Simulation summary

Calculations on WPdPt (space group Cmcm, #63) with DFT-HSE06 (remark: without LO-TO splitting) yield a top optical phonon of 237 cm⁻¹.
With DFT-PBEsol, we obtain for magnesium selenide (space group R3m, #160) a bulk modulus of 48 GPa. In experiments on MgSe (Fm-3m), the bulk modulus is 62.8 GPa (powder, energy-dispersive X-ray diffraction under pressure).
Calculations on ordered W₀.₇₅Mo₀.₂₅C (space group Cmm2, #35) with revTPSS yield a volume of 10.3 Å³ per atom.
With DFT-r2SCAN, we obtain for Sr₂AuO₂Br (space group R-3m, #166) a mean electron mass of 0.62 electron masses.